Simulation summary

formula, symmetry, case, lab value, functional, remark, result
CsIO3, R3m, biaxially strained by -1.6% in the (0001) plane, -, BLYP, -, harmonic mean of the directional hole effective masses 0.968 m_e; strain energy 1.558 meV per atom; average in-plane stress (σxx + σyy)/2 (tensile > 0) -0.711 GPa
ordered MgS0.25Te0.75, R3m, -, -, PBEsol, -, volume 30 A^3/atom
Ta-V-Pd-Pt compound Ta6V6PdPt3, R3, -, -, MACE-MPA-0 (machine-learned potential), -, C44 100.7 GPa; ν (Hill average) 0.323; longitudinal wave velocity of the polycrystalline aggregate 5.087 km/s; polycrystalline transverse sound velocity 2.604 km/s; Debye temperature (elastic) 346.1 K
Sc2S2Te, Immm, -, -, r2SCAN, -, harmonic mean of the directional hole effective masses 0.292 m_e
wurtzite-kesterite Ag2ZnSiS4, -, uniaxial strain ∥ [010]: +1.5%, -, PBEsol, -, volume 20 A^3/atom
C4H6N2S2Si, Pmmn, -, -, rVV10, -, volume 13 A^3/atom
Sr-Cd-Au-Al compound SrCd2Au2Al2, R-3m, -, -, HSE06, without LO-TO splitting, highest Γ-point phonon frequency 267 cm-1
Ni-Pd-In-Bi compound NiPd3InBi, P3m1, at the lattice parameters of NiCu3InBi, -, r2SCAN, -, average nearest-neighbor distance 2.602 angstrom; average nearest-neighbor distance at the 10-coordinate Pd site 2.820 angstrom
Y-Au-Ag compound Y3Au2Ag3, P-62m, -, -, SCAN, -, electronic DOS in a window of about ±0.2 eV centered on the Fermi energy 0.531 states/eV per atom
bismuth vanadium selenide (BiVSe4), C2/m, -, -, PBEsol+DMFT, -, largest long-lived d-shell local moment in the paramagnetic state 0.706 μB; largest equal-time local magnetic moment of any d shell 1.947 μB; mass enhancement factor 1.407
CO2, Pnma, at 1.5 GPa, -, HSE06+D3, -, electron effective mass 0.76 m_e
Sn4Ge5Si5, R3m, "+2% biaxial strain in the (0001) plane, other dimensions held", -, r2SCAN, -, average nearest-neighbor distance 2.522 angstrom; distance from germanium to the closest atom in its first coordination shell 2.415 angstrom; longest Ge bond length in the first coordination shell 2.667 angstrom
ordered Sn0.25Si0.75, P3m1, -, -, WC, -, electronic DOS in a window of about ±0.4 eV centered on the Fermi energy 0.121 states/eV per atom
lanthanum silver titanium oxide (LaAgTiO4), P4/nmm, at 9 GPa, LaAgTiO4 (P4/nmm) at ambient pressure: volume = 13.31 Å³/atom (diffraction), PET-OMAD-S (machine-learned potential), -, volume 12 A^3/atom
iridium aluminum fluoride (IrAlF6), R-3, -, -, PBEsol, -, ΔHf -2.4 eV per atom
BaPdZn3, Pm-3m, at 2 GPa, -, OFR2, -, volume 22 A^3/atom
calcium iron boride (CaFe2B2), I4/mmm, -, -, LDA, -, B0 90 GPa
Ta-Ag-Zn compound TaAg5Zn4, P4/mmm, -, -, r2SCAN, -, mass per unit volume 10.26 g/cm³; average nearest-neighbor distance 2.768 angstrom; cell parameter a 2.875 angstrom; lattice parameter c 19.22 angstrom; average nearest-neighbor distance at the 12-coordinate Ag site 2.824 angstrom
face-centered cubic Ar, -, -, -, SCAN+rVV10, doubtful, harmonic mean of the directional hole effective masses 2.239 m_e
RbAuF4, P4/mmm, at 5 GPa, -, PBEsol, -, electronic DOS in a window of about ±0.2 eV centered on the Fermi energy 0.149 states/eV per atom
CoInAl2, Cmcm, -, -, LDA, -, computed E_gap 0.0 eV
Fe3CoMnNi, P4mm, -1.6% biaxial strain in the (001) plane, -, optB86b-vdW, -, electronic DOS in a window of about ±0.2 eV centered on the Fermi energy 1.395 states/eV per atom; spin polarisation near the Fermi level -29.13 %; highest spin moment of any atom 2.654 μB
ordered In0.125Ga0.625Al0.25As, C2, at 4.5 GPa, -, HSE06, -, electron effective mass 0.13 m_e
strontium oxide (SrO2), I4/mmm, uniaxial strain ∥ [100]: -1%, -, LDA, -, strain energy 0.653 meV per atom; uniaxial stress (tension positive) -1.593 GPa